Computed values

crystal  symmetry  method  average volume per atom [Å3/atom]  observed
RbAuC$_{2}$N$_{2}$  R-3  revPBE  29.3  RbAuC2N2 (C2/c): volume 22.07 Å³/atom (diffraction)